{"compound": "triclinic Li₉Al₄", "space_group": "P1̄, No. 2", "system": "mercury atom occupying an aluminum lattice site (site 1 of 2), 1 of 8 replaced", "method": "SevenNet-0 (machine-learned potential)", "substitution energy [eV]": -0.4}
{"compound": "orthorhombic CoNiSi₂", "space_group": "Pmc2₁, No. 26", "method": "GGA-PBEsol", "formation energy from the elements [eV per atom]": -0.6}
{"compound": "tetragonal lithium calcium silicate", "space_group": "I4̄2m, No. 121", "method": "r2SCAN meta-GGA", "computed max. energy gap near EF [eV]": 6.233, "computed energy gap between occupied and unoccupied states [eV]": 6.233}
{"compound": "rhombohedral ordered SnS₁.₇₅Se₀.₂₅", "space_group": "R3m, No. 160", "system": "phosphorus atom occupying a sulfur lattice site (site 2 of 3), 1 of 14 replaced", "method": "DFT-LDA", "remark": "doubtful", "total spin magnetic moment of the cell [μ_B]": 0.995, "largest local spin magnetic moment μ_spin [μ_B]": 0.185}
{"compound": "trigonal ordered In₀.₅Ga₀.₅S₀.₅Se₀.₅", "space_group": "P3m1, No. 156", "system": "neutral vacancy on the selenium sublattice (next to 3 Ga), 32-atom cell, chemical potentials of the pure elements", "method": "PET-OMat-S+D3(BJ) (machine-learned potential)", "formation enthalpy [eV]": 2.9}
{"compound": "dicopper antimonide", "system": "(001)-oriented slab, thickness ≈ 12 Å, Ge substituted for the outermost Sb", "method": "GGA-PBEsol", "workfunction [eV]": 4.5}
{"compound": "rhombohedral magnesium silicon nitride", "space_group": "R3̄m, No. 166", "system": "zinc atom occupying a magnesium lattice site, 1 of 7 replaced", "method": "r2SCAN meta-GGA", "computed max. energy gap near EF [eV]": 4.677, "computed energy gap between occupied and unoccupied states [eV]": 4.677, "experiment": "undoped MgSiN2 (wurtzite-type superstructure, orthorhombic, Pna21): band gap 5.6 eV (powder, X-ray absorption and emission spectroscopy)"}
{"compound": "orthorhombic Hf₃Nb₅C₈", "space_group": "Amm2, No. 38", "method": "r2SCAN meta-GGA", "V/N [Å3/atom]": 12}
{"compound": "orthorhombic VPdNi(110) surface", "space_group": "Imm2, No. 44", "system": "film 10.8 angstroms in thickness", "method": "GGA-PBEsol", "electronic DOS in a window of about ±0.2 eV centered on the Fermi energy [states/eV per atom]": 1.020}
{"compound": "FeCo4", "space_group": "C2/m", "system": "(001) surface, 10.5 Å film", "method": "EAM (force field)", "E_surf [J m⁻²]": 2.2}
{"compound": "rhombohedral tantalum hemicarbide(101̄1) surface", "space_group": "R3̄m, No. 166", "system": "film 13.2 angstroms in thickness", "method": "r²SCAN+SOC", "remark": "doubtful: the cells may differ in a second way, such as a distortion that only some of them made, so their differences needn't come from the stated change", "workfunction [eV]": 4.2}
{"compound": "Ge2S3Se", "space_group": "P1", "method": "r2SCAN meta-GGA", "average high-frequency dielectric constant": 5.603, "n_avg (long-wavelength limit, mean over directions)": 2.367}
{"compound": "Ga2AlNP2", "space_group": "Imm2", "system": "(100) surface, 7.2 Å film", "method": "r2SCAN meta-GGA", "IP [eV]": 5.3}
{"compound": "cubic Na₃AsSe₃", "space_group": "P2₁3, No. 198", "system": "silicon atom occupying an arsenic lattice site, 1 of 4 replaced", "method": "AM05", "computed max. energy gap near EF [eV]": 0.650, "computed energy gap between occupied and unoccupied states [eV]": 0.478}
{"compound": "YBiO4", "space_group": "I41/amd", "system": "Lu substituting for Y, 1 in 4", "method": "revTPSS", "computed max. energy gap near EF [eV]": 1.934, "computed energy gap between occupied and unoccupied states [eV]": 1.052}
{"compound": "monoclinic ordered WS₁.₅Se₀.₅", "space_group": "Pm, No. 6", "system": "nanosheet, 2 ML", "method": "HSE06@PBE", "remark": "doubtful", "electron affinity (EA) [eV]": 3.2}